orthorhombic indium(II) sulfide by HSE06 hybrid DFT -> calculated smallest valence-to-conduction band separation at the same k-point 2.42 eV [observed: smallest direct gap = 2.44 eV (single crystal, 300 K, optical measurements)]